Ca3BeN2O in P4/mmm, tetragonal / MACE-MPA-0+D3(BJ) (machine-learned potential) / lowest zone-centre optic mode frequency (negative when imaginary): 126.4 1/cm
YbCo2 in Fd-3m, cubic, +3% biaxial strain in the (001) plane / DFT-HSE06 / magnetic moment per atom: 1.16 μB per atom
TiCoCuIn in F-43m / DFT-r2SCAN / density of states within about 0.2 eV of the Fermi energy: 0.925 states/eV per atom / average electron speed at the Fermi level: 2.490 10⁵ m/s
alpha-NaFeO2-type SrHfN2 in R-3m / DFT-r2SCAN / lattice parameter along the a axis: 3.336 Å / unit-cell edge length c: 17.71 Å / density: 8.585 g/cm3 / avg. NN distance rNN: 2.345 Å / shortest Sr–neighbor distance in the first coordination shell: 2.627 Å / maximum distance from Sr to its first-shell neighbors: 2.627 Å; vs measured: a = 3.345, c = 17.678 Å (powder X-ray diffraction)